Compound	Space group	Case	measured	Functional	Remark	Result
monoclinic Cd2MnI5Cl	Cm	+3% uniaxial strain along [100]	-	MVS	-	magnetization M 0.6 μB per atom
Au2N2C2SO	Pm	-	-	r2SCAN+D3(BJ)	without LO-TO splitting	ω_max(Γ) 2270 cm⁻¹
rhombohedral strontium zinc oxide (SrZnO2)	R-3m	+2% biaxial strain in the (10-10) plane, other dimensions held	SrZnO2 (Pnma): band gap = 3.95 eV (nanostructure, optical absorption edge)	DD-RSH-CAM+SOC	-	theoretical VBM–CBM gap 5.5 eV
tetragonal Fr2RbBiH5F	I4mm	-	-	GGA-PBEsol	-	hole effective mass (harmonic mean over directions) 1.378 m₀; highest zone-center phonon frequency of the computed cell 1363 cm⁻¹
monoclinic InAlS2	C2/m	-	-	PET-OMAD-S (machine-learned potential)	-	cell volume per atom 25 Å^3/atom
orthorhombic AgSbS	Pmn21	on the lattice of CuSbS	-	TASK	-	DOS within ~0.2 eV of EF 0.280 states/eV per atom
YLaSi2	Amm2	on the lattice of CaLaSi2	-	TM	-	DOS within ~0.2 eV of EF 0.707 states/eV per atom; average Fermi velocity 3.100 10⁵ m/s
orthorhombic Pd5Ag3	Cmmm	+1.6% uniaxial strain along [010], other dimensions held	-	r²SCAN	-	theoretical VBM–CBM gap 0.0 eV
Ca3GaO	Pm-3m	-1.6% biaxial strain in the (001) plane	-	HSEsol	-	theoretical VBM–CBM gap 0.0 eV
rhombohedral LaAuSi2	R-3m	-	-	GGA-PBEsol	-	cell volume per atom 20 Å^3/atom
orthorhombic Sr2IrCuN2	Pmmm	on the lattice of Ca2IrCuN2	-	HSE	-	DOS within ~0.2 eV of EF 0.111 states/eV per atom
rhombohedral In5NP2As2	R3m	-0.8% biaxial strain in the (0001) plane	-	r2SCAN50	-	cell volume per atom 23 Å^3/atom
tetragonal Nb2Ni4Al3Ge3	I4/mmm	at 10 GPa	-	r²SCAN	-	(V − V0)/V0 -5.212 %
hexagonal LaPt4Zn	P-6m2	-	-	r²SCAN	-	mass per unit volume 14.76 g cm⁻³; average nearest-neighbor distance 2.738 Å; a-axis lattice constant 5.465 Å; c lattice constant 4.284 Å; average nearest-neighbor distance at the 6-coordinate Zn site 2.650 Å
tetragonal Ca4AsS2Cl	I4/mmm	-	-	GGA-PBEsol	-	cell volume per atom 24 Å^3/atom
rhombohedral V2W3	R-3m	-	-	GGA-PBEsol	-	ρλ along the c-axis 8.922 10⁻¹⁶ Ω m²; Poisson's ratio (Hill) 0.324; aggregate compressional wave velocity VP 5.290 km/s; polycrystalline transverse sound velocity 2.697 km/s; elastic-constant Debye temperature TD 368.6 K